MS2 predicts that a sheet of CrSnTe3 has an EA of 4.66 eV.
r²SCAN gives ordered In0.25Ga0.25Al0.5Sb (P-4m2) (remark: without LO-TO splitting) a highest Γ-point phonon frequency of 328 1/cm.
r2SCAN+D3(BJ)-ATM gives the barium zirconium sulfide Ba<sub>3</sub>Zr<sub>2</sub>S<sub>7</sub> (No. 139) a cell volume per atom of 26.6 A^3/atom. Measurements on Ba3Zr2S7 (I4/mmm) find a volume of 26.55 Å³/atom (295 K, diffraction).
HSE06@PBE gives the calcium magnesium arsenide CaMg<sub>2</sub>As<sub>2</sub> (No. 164) a calculated min. direct gap of 2.407 eV.
LDA gives the tungsten molybdenum carbide WMoC (No. 156) (-4.5% axial strain in the [1-100] direction) a D(E) averaged from about 0.2 eV below to about 0.2 eV above E<sub>F</sub> of 0.499 states/eV per atom and a Fermi velocity averaged over the Fermi surface of 6.569 10⁵ m/s.
GGA-PBE predicts that Y3AlO6 (R3) (remark: doubtful) has an orientationally averaged effective hole mass (harmonic average) of 2.170 mₑ.
GGA-PBEsol predicts that the lithium scandium niobium sulfide LiScNbS<sub>4</sub> (No. 10) has a formation enthalpy of -1.43 eV/atom.
GGA-PBEsol predicts that LiNbO3-type zinc metagermanate has a crystal density of 6.452 g/cm³, a mean nearest-neighbour distance of 1.899 angstrom, a lattice parameter a of 5.034 angstrom, a c of 13.09 angstrom and an average distance from the Ge site to its 6 nearest neighbors of 1.921 angstrom.
GGA-PBE gives Sc2In2AlGaN6 (Pm) (+1% biaxial strain in the (010) plane) a cell volume per atom of 11.4 A^3/atom.
MACE-MPA-0 (machine-learned potential) predicts that GeTaCSn (No. 25) (remark: doubtful: it relaxed to a cell whose proportions differ from the given one's by over 8%) has a cell volume per atom of 19.8 A^3/atom.
MACE-MPA-0 (machine-learned potential) gives layered perovskite K<sub>2</sub>La<sub>2</sub>Ti<sub>3</sub>O<sub>10</sub> ((110)-plane biaxial strain: +1.6%) a total energy per atom referenced to zero strain of 3.901 meV atom⁻¹ and a mean in-plane stress (negative in compression) of 2.759 GPa.
LDA predicts that the hafnium phosphide Hf<sub>2</sub>P (No. 189) ((0001) plane strained biaxially by +3%, remaining dimensions unchanged) has a D(E) averaged from about 0.2 eV below to about 0.2 eV above E<sub>F</sub> of 0.868 states/eV per atom.
HSE06@PBE gives the barium hafnium zirconium oxide Ba<sub>3</sub>HfZr<sub>2</sub>O<sub>9</sub> (No. 65) ((001) plane strained biaxially by +3%, remaining dimensions unchanged) a calculated min. direct gap of 5.172 eV.
GGA-PBE gives the barium lanthanum niobium sulfide Ba<sub>2</sub>LaNbS<sub>6</sub> (No. 12) a mean distance between the S site and its first-shell neighbors of 2.463 angstrom.
r²SCAN gives Ba-122 (Ba122) ((001)-plane biaxial strain: -1.2%) a D(E) averaged from about 0.2 eV below to about 0.2 eV above E<sub>F</sub> of 0.673 states/eV per atom.
MACE-MPA-0 (machine-learned potential) predicts that trititanium aluminide (No. 194) has a cell volume per atom of 16.6 A^3/atom. Experimentally, it has a volume of 16.72 Å³/atom (300 K, diffraction).
SevenNet-l3i5 (machine-learned potential) predicts that the strontium lead niobium oxide SrPbNb<sub>2</sub>O<sub>6</sub> (No. 123) (remark: without LO-TO splitting) has a highest Γ-point phonon frequency of 561 1/cm.
PET-OMat-S (machine-learned potential) predicts that ZrTiO4 (Cmmm) has a cell volume per atom of 11.9 A^3/atom.
PBE+D3 predicts that AlB3As4 (P-6m2) has a formation enthalpy of 0.65 eV/atom.
r²SCAN gives the copper cadmium tin oxide Cu<sub>2</sub>CdSnO<sub>4</sub> (No. 107) a cell volume per atom of 12.7 A^3/atom.
GGA-PBEsol predicts that the strontium hafnium titanium oxide Sr<sub>2</sub>HfTiO<sub>6</sub> (No. 25) (+2.25% axial strain in the [100] direction) (remark: doubtful) has an orientationally averaged effective hole mass (harmonic average) of 1.299 mₑ.
r²SCAN predicts that cubic perovskite TlNiF<sub>3</sub> has a net magnetization of 0.00 Bohr magnetons per atom. As measured, TlNiF3 (6H, P63/mmc) has a saturation moment per atom of 0.084 μB (77 K).
GGA-PBE predicts that intermetallic VMn<sub>2</sub>Al<sub>4</sub> (No. 65) has a net magnetization of 0.36 Bohr magnetons per atom.
MACE-MPA-0+D3(BJ) (machine-learned potential) gives ordered Hf<sub>0.5</sub>Zr<sub>0.5</sub>O<sub>2</sub> (No. 65) a formation enthalpy of -3.64 eV/atom.
LDA predicts that ordered AlP<sub>0.25</sub>As<sub>0.75</sub> (No. 156) has an effective mass of electrons of 0.34 mₑ.
BLYP gives α-boron suboxide (+1.6% axial strain in the [1-100] direction) a calculated electronic band gap of 2.22 eV.
PBE+U gives the gadolinium rhodium nickel silicide GdRh<sub>2</sub>Ni<sub>8</sub>Si<sub>2</sub> (No. 129) a lattice parameter a of 8.321 angstrom and a c of 4.822 angstrom.
GGA-PBE gives intermetallic FeCo (No. 166) a D(E) averaged from about 0.2 eV below to about 0.2 eV above E<sub>F</sub> of 1.091 states/eV per atom, a Fermi velocity averaged over the Fermi surface of 2.834 10⁵ m/s, a spin polarization ratio near the Fermi energy of -66.37 % and a highest spin magnetic moment among all atomic sites of 2.557 μB. Experimentally, FeCo (Pm-3m) has an ordered moment of 2.8 μB (for Fe, ordered alloy, approximate, neutron diffraction and magnetization).
GGA-PBE gives intermetallic Nb<sub>3</sub>Mo<sub>3</sub>Al<sub>2</sub> (No. 155) ((0001)-plane biaxial strain: -1%) a cell volume per atom of 16.4 A^3/atom.
PBE+U gives the copper iron oxide Cu<sub>2</sub>FeO<sub>3</sub> (No. 7) a net magnetization of 0.08 Bohr magnetons per atom.
PBE+D3(BJ) gives Hf<sub>3</sub>S<sub>4</sub>Se<sub>2</sub> (No. 164) ((0001)-plane biaxial strain: +1%) a total energy per atom referenced to zero strain of 2.082 meV atom⁻¹ and a mean in-plane stress (negative in compression) of 1.548 GPa.
GGA-PBEsol predicts that the copper gallium tungsten oxide CuGaW<sub>2</sub>O<sub>8</sub> (No. 15) ((100) plane strained biaxially by +2%, remaining dimensions unchanged) has an orientationally averaged effective hole mass (harmonic average) of 2.276 mₑ, a total energy per atom referenced to zero strain of 9.415 meV atom⁻¹ and a mean in-plane stress (negative in compression) of 7.197 GPa.